Calculated properties

FeB-type hafnium monosilicide; DFT (PBEsol); cell length a 6.830 angstrom; unit cell dimension b 3.761 angstrom; c-axis lattice parameter 5.204 angstrom; vs experiment: a = 6.889, b = 3.772, c = 5.223 Å (diffraction, on the paper's own axes)
TiSSe [P3m1]; PBE+D3(BJ); cell length a 3.419 angstrom; c-axis lattice parameter 17.16 angstrom; crystal density 4.556 g/cm³; average nearest-neighbor distance 2.450 angstrom; mean interlayer d-spacing 5.721 angstrom
Cd3ZnSe4 [P-43m], Zn-site Ag, 1 out of 4; DFT (PBEsol); cell length a 5.989 angstrom; average distance from the dopant site to its 4 nearest neighbors 2.579 angstrom; volume change per atom 0.703 %
Hf2Ti2C3N [R3m], C-site B (site 2 of 3), 8.33% B doping; DFT (PBEsol); cell length a 3.150 angstrom; c-axis lattice parameter 30.70 angstrom; average distance from the dopant site to its 6 nearest neighbors 2.255 angstrom; volume change per atom 0.632 %
VSi3C4 [P3m1], C-site B (site 3 of 4), 1 out of 16; DFT (PBEsol); cell length a 3.121 angstrom; c-axis lattice parameter 10.20 angstrom; average distance from the dopant site to its 4 nearest neighbors 1.932 angstrom; volume change per atom 0.996 %
Cu2GaAlO4 [P-3m1], Al-site Hg, 1 out of 4; DFT (PBEsol); cell length a 3.000 angstrom; c-axis lattice parameter 11.36 angstrom; average distance from the dopant site to its 6 nearest neighbors 2.213 angstrom; volume change per atom 6.134 %
Ge3Si3N8 [Pm], N-site C (site 6 of 8), 1 out of 16; DFT (PBEsol); cell length a 7.865 angstrom; unit cell dimension b 3.014 angstrom; c-axis lattice parameter 7.884 angstrom; average distance from the dopant site to its 3 nearest neighbors 1.841 angstrom; volume change per atom 1.289 %
Ba2YRuO6 [Fm-3m], Hf substituting for Y, 1 in 4; DFT (PBEsol); cell length a 8.267 angstrom; average distance from the dopant site to its 6 nearest neighbors 2.096 angstrom; volume change per atom -1.608 %
B2 AlRh [Pm-3m], Al-site Mo, 6.25% Mo doping; DFT (PBE); cell length a 3.016 angstrom; average distance from the dopant site to its 8 nearest neighbors 2.628 angstrom; volume change per atom 1.364 %
GaAlAs2 [R3m], Ga-site Sn (site 2 of 2), 12.5% Sn doping; DFT (r2SCAN); cell length a 4.053 angstrom; c-axis lattice parameter 39.33 angstrom; average distance from the dopant site to its 4 nearest neighbors 2.621 angstrom; volume change per atom 2.175 %
Te (tellurium) [Pm-3m]; DFT (PBEsol); cell length a 3.153 angstrom; crystal density 6.760 g/cm³; average nearest-neighbor distance 3.153 angstrom; average distance between Te and its 6 nearest neighbours 3.153 angstrom; vs experiment: Te (A8, P3121): density 6.23 g/cm³ (X-ray)
Nb6BiSb [Pm-3], Sb-site Sn, 1 out of 4; DFT (PBEsol); cell length a 5.270 angstrom; average distance from the dopant site to its 12 nearest neighbors 2.945 angstrom; volume change per atom 0.190 %
Ti2GaAl [P4/mmm]; DFT (PBE); cell length a 2.822 angstrom; c-axis lattice parameter 8.024 angstrom; crystal density 5.000 g/cm³; average nearest-neighbor distance 2.810 angstrom; shortest interatomic distance d_min 2.806 angstrom
GeSb2S4 [R3m], S-site Cl (site 2 of 4), 25% Cl doping; rev-vdW-DF2; cell length a 3.705 angstrom; c-axis lattice parameter 41.97 angstrom; average distance from the dopant site to its 3 nearest neighbors 2.847 angstrom; volume change per atom 2.372 %
CdHgTe2 [R3m]; DFT (PBE); cell length a 4.698 angstrom; c-axis lattice parameter 22.98 angstrom
In5P4As [Cm], Ge substituting for P (site 3 of 4), 1 in 12; DFT (r2SCAN); cell length a 7.301 angstrom; unit cell dimension b 4.216 angstrom; c-axis lattice parameter 17.37 angstrom; average distance from the dopant site to its 4 nearest neighbors 2.593 angstrom; volume change per atom 0.765 %
In2PSb [P3m1]; DFT (r2SCAN); cell length a 4.392 angstrom; c-axis lattice parameter 7.259 angstrom
PdSe (palladium(II) selenide) [P-3m1], Pd-site Cu, 1 out of 18; DFT (PBE); cell length a 3.882 angstrom; c-axis lattice parameter 5.724 angstrom; average distance from the dopant site to its 8 nearest neighbors 2.678 angstrom; volume change per atom -0.345 %
WTiC2 [R-3m]; DFT (PBEsol); cell length a 3.043 angstrom; c-axis lattice parameter 14.98 angstrom; crystal density 10.61 g/cm³; average nearest-neighbor distance 2.152 angstrom; shortest interatomic distance d_min 2.149 angstrom
Sn2S3Te [P3m1], Te-site Se, 1 out of 4; PBE+D3(BJ); cell length a 3.730 angstrom; c-axis lattice parameter 12.05 angstrom; average distance from the dopant site to its 3 nearest neighbors 2.695 angstrom; volume change per atom -0.833 %
1T-titanium diselenide, Ti-site Ta, -3.6% (0001) epitaxial strain, dopant fraction 1/9; PBE+D3(BJ); cell length a 3.357 angstrom; c-axis lattice parameter 6.042 angstrom; average distance from the dopant site to its 6 nearest neighbors 2.557 angstrom; volume change per atom 0.717 %
HfS2 (hafnium disulphide), sheet; DFT (PBEsol); cell length a 3.590 angstrom; average nearest-neighbor distance 2.527 angstrom; distance between the outermost atomic planes 2.890 angstrom; average distance between S and its 3 nearest neighbours 2.527 angstrom
Ga2AlBAs4 [P3m1]; DFT (PBEsol); cell length a 3.836 angstrom; c-axis lattice parameter 12.80 angstrom
Sc2InN3 [Immm], Pb substituting for Sc, 1 in 10; DFT (PBEsol); cell length a 3.242 angstrom; unit cell dimension b 4.584 angstrom; c-axis lattice parameter 9.637 angstrom; average distance from the dopant site to its 6 nearest neighbors 2.397 angstrom; volume change per atom 2.789 %